First-principles data

formula; theory; atomic volume [Å3/atom]; observed
akimotoite (MgSiO3); MACE-MPA-0 (machine-learned potential); 9.0; volume = 8.75 Å³/atom (diffraction)